DFT results

Task: estimate the hybrid DFT (HSE06) result for a (010) slab of NbW2Mo (Immm, no. 71) (film thickness 9.0 Å) (remark: doubtful: it includes the strain energy of another functional's geometry).
Answer: surface formation energy 3.35 J m-2

Q: What does PET-OMat-S (machine-learned potential) give for HfScNi2Al10 (I4/mmm, no. 139)?
A: The polycrystalline shear wave velocity is 3.712 km/s and the ΘD (elastic) is 484.3 K.

Task: estimate the r2SCAN+rVV10 result for a sheet of 4H-PbI2 (P63mc) (3 layers).
Answer: theoretical Eg 2.73 eV
Measurements on PbI2 (P63mc) find an optical gap of 2.58 eV (nanostructure, 3 layers, 3 nm, 4 K, exciton photoluminescence peak wavelength).

Q: What does DFT (r2SCAN) give for LaPtSiGe (Amm2)?
A: The polycrystalline shear wave velocity is 2.530 km/s and the ΘD (elastic) is 307.3 K.

Task: estimate the DFT-PBEsol result for Ti3Fe2Ru4Si3 (Imm2, no. 44).
Answer: GH 140.2 GPa, isotropic Young's modulus in the Voigt–Reuss–Hill (VRH) scheme 356.3 GPa, highest Gamma-point phonon wavenumber of the calculated cell 383.1 cm-1, alloy formation enthalpy from the Fm-3m parent compounds TiFe2Si and TiRu2Si 31.49 meV atom⁻¹, polycrystalline Poisson's ratio ν (Hill average) 0.271 and polycrystalline longitudinal sound velocity 7.360 km/s

Q: What does r2SCAN+D3(BJ) give for NpSeO5 (P2_1/m, no. 11)?
A: The mean atomic volume is 14.8 Å3/atom.
As measured, it has a volume of 15.07 Å³/atom (296 K, diffraction).

Task: estimate the DFT (LDA) result for SnGeSi2O8 (P2/m, no. 10).
Answer: theoretical widest DOS gap near the Fermi level EF 2.382 eV and theoretical occupied-unoccupied gap 2.382 eV

Task: estimate the PBEsol0 result for ordered BaTe0.25Se0.75 (Im-3m, no. 229) (remark: doubtful: it includes the strain energy of another functional's geometry).
Answer: alloy formation enthalpy from the Pm-3m parent compounds BaTe and BaSe 29.48 meV atom⁻¹